Calculated properties

Crystal & Space group & System & Method & Result & lab value \\
\hline
PdBeSe$_{2}$ & P-4m2 & - & r2SCAN & G 25 GPa; Young's modulus (Y) 68 GPa & - \\
Ni$_{4}$Zr$_{5}$P$_{4}$ & I4/m & - & isotropic Eliashberg theory in r2SCAN & superconducting transition temperature from isotropic Eliashberg theory 0.1 K & - \\
Al$_{2}$BeS$_{4}$ & I-42m & temperature: 300, grain: 20 & Boltzmann equation in PET-MAD, on a structure that the potential relaxed and DFT didn't & directionally averaged lattice contribution to the thermal conductivity at room temperature (MLFF + BTE) 28.36 W m⁻¹ K⁻¹; largest eigenvalue of the κ$_{l}$ tensor at room temperature (MLIP + BTE) 28.87 W m⁻¹ K⁻¹; min. principal κ$_{L}$ (300 K, BTE, MLIP) 28.10 W m⁻¹ K⁻¹; lattice thermal conductivity anisotropy ratio κ$_{max}$/κ$_{min}$ at room temperature (BTE, machine-learned potential) 1.03; κ$_{L}$,avg (300 K, isotopically pure, BTE, MLIP) 28.73 W m⁻¹ K⁻¹; mean relative phonon linewidth at room temperature (BTE, machine-learning potential) 0.53 % & - \\
aluminium tantalate & I4$_{1}$md & temperature: 300 & Boltzmann equation in the hybrid HSE06 & κ$_{l}$,avg (HSE06, T = 300 K) 10.8 W m⁻¹ K⁻¹; lattice contribution to the thermal conductivity at room temperature, minimized over direction (Boltzmann equation, HSE06 hybrid functional) 10.62 W m⁻¹ K⁻¹; ratio of maximum to minimum directional lattice thermal conductivity at room temperature from the Boltzmann transport equation with HSE06 1.02; phonon ⟨Γ/ω⟩ at room temperature (HSE06, BTE) 1.92 %; relative coherence contribution to the lattice thermal conductivity at room temperature (BTE, HSE06) 4.56 % & AlTaO4 (C2/m): thermal conductivity = 3.9 W/(m K) (polycrystal, 94.5% dense, 298 K, laser flash with DSC heat capacity) \\
ZnAg$_{2}$GeTe$_{4}$ & Pc & - & Boltzmann equation in r2SCAN+rVV10 & fractional contribution of intermode tunnelling to κ$_{ph}$ at room temperature from the phonon Boltzmann equation in r2SCAN 11.14 %; r2SCAN Boltzmann-transport lattice thermal conductivity anisotropy (highest/lowest direction) at room temperature 1.21; minimum over directions of the lattice thermal conductivity κ$_{l}$ at room temperature from r2SCAN Boltzmann transport 0.83 W m⁻¹ K⁻¹; mean relative spectral width of the phonon modes at room temperature from Boltzmann transport theory at the r²SCAN level 4.24 %; average κ$_{L}$ at room temperature (BTE, r2SCAN) 0.93 W m⁻¹ K⁻¹ & - \\
lanthanum(III) tungstate & C2/c & - & HSE06 & computed energy gap 5.38 eV & - \\
ordered ScGa$_{0.5}$Al$_{2.5}$ & I4mm & - & r2SCAN & bulk modulus K 89 GPa & - \\
PtGeS & Pca2$_{1}$ & - & r2SCAN+rVV10 & G 88 GPa; Young's modulus (Y) 222 GPa & - \\
Zr$_{2}$Se$_{3}$ & R-3 & - & r2SCAN with the coupling to phonons & electronic specific heat coefficient γ calculated with r2SCAN 7.14 mJ/(mol K²) & - \\
ordered MgSe$_{0.5}$S$_{0.5}$ & P-4m2 & - & HSE06 & computed energy gap 3.86 eV & - \\
PbIn & P6$_{3}$/mmc & - & r2SCAN & cell volume per atom 29.0 Å³/atom & - \\
Ba2PbSc2S6 & C2/c & (11-1) surface & r2SCAN & IP 4.47 eV & - \\
ZnSiAs2 & P-4m2 & - & DD-RSH-CAM with spin-orbit coupling & computed DD-RSH-CAM E$_{g}$(min. direct) − E$_{g}$(fundamental) 0.14 eV & - \\
ScCaAsF$_{2}$ & P3m1 & - & HSEsol & formation energy per atom -2.89 eV per atom & - \\
MoVTi$_{2}$C$_{4}$ & R-3m & - & r2SCAN & bulk modulus K 300 GPa & - \\
Sn$_{2}$Au$_{2}$LiNa$_{2}$ & P-4m2 & - & r2SCAN & cell volume per atom 21.2 Å³/atom & - \\
PrRh2SbN & Cmcm & - & r2SCAN & density 9.12 g/cc; ΔE vs. competing phases 60 meV atom⁻¹; Fermi-level density of states 0.55 per eV per atom & - \\
Cu$_{5}$K$_{7}$Si$_{5}$H$_{10}$ & P321 & - & HSE06 & computed minimum direct band gap 2.19 eV; density 1.91 g/cc; ΔE vs. competing phases 201 meV atom⁻¹ & - \\
Lu$_{3}$AsSeS & Imm2 & - & r2SCAN+rVV10 & smallest principal plasma frequency ħω_p 4.68 eV; middle principal plasma frequency normalised by the highest 0.95; fraction of incident solar radiation absorbed by a flat surface 42 %; T$_{vis}$ (daylight, 10 nm thick film) 80 %; negative of the ratio of the real to the imaginary part of the permittivity at 633 nm 0.73; power reflection coefficient at 633 nm 41 % & - \\
NbScMg$_{2}$O$_{6}$ & R3 & - & r2SCAN & magnetization M 0.00 μB per atom & - \\
NbTiO$_{4}$ & C2/m & - & r2SCAN+U with the gap of HSE06, with independent particles & extinction coefficient k of the film at 248 nm 1.47; optical constant n of the film at a wavelength of 248 nm 2.95 & - \\
In$_{6}$Cu$_{3}$TlSiTe$_{13}$ & P1 & - & Boltzmann equation in r2SCAN+rVV10 & fractional contribution of intermode tunnelling to κ$_{ph}$ at room temperature from the phonon Boltzmann equation in r2SCAN 32.00 %; r2SCAN Boltzmann-transport lattice thermal conductivity anisotropy (highest/lowest direction) at room temperature 1.28; minimum over directions of the lattice thermal conductivity κ$_{l}$ at room temperature from r2SCAN Boltzmann transport 0.32 W m⁻¹ K⁻¹; mean relative spectral width of the phonon modes at room temperature from Boltzmann transport theory at the r²SCAN level 3.30 %; average κ$_{lat}$ (r2SCAN+vdW, 300 K) 0.37 W m⁻¹ K⁻¹ & - \\
BeRuSi & I4mm & - & HSE06 & n-type Fermi surface complexity factor N$_{v}$*K* from HSE06 3.1; HSE06 electron effective mass along the lightest direction 0.54 m_e; HSE06 conduction-band effective mass in the heavy-mass direction 0.74 m_e; minimum same-k energy spacing from the lowest conduction band to the next near the conduction band minimum in HSE06 2.18 eV; assured Fermi surface complexity factor for electrons from HSE06 3.1; assured m*$_{DOS}$,e (HSE06) 1.40 m_e & - \\
Mg$_{5}$Li$_{6}$Rb$_{4}$H$_{7}$F$_{13}$ & Pmmm & - & the Bethe-Salpeter equation (on r2SCAN's bands) & BSE-calculated electron–hole binding energy of the lowest-lying spin-singlet exciton 0.967 eV; singlet–triplet energy gap ΔE$_{ST}$ 1101.6 meV; oscillator strength of the first bright exciton along its strongest polarization direction 16.2 per nm³; total oscillator strength of the first bright excitonic transition 5.41 per nm³; energy difference ΔE between the first non-dark singlet state and the lowest singlet state 0.000 meV; energy offset ΔE of the lowest optically bright exciton from the lowest singlet state 0.000 meV & - \\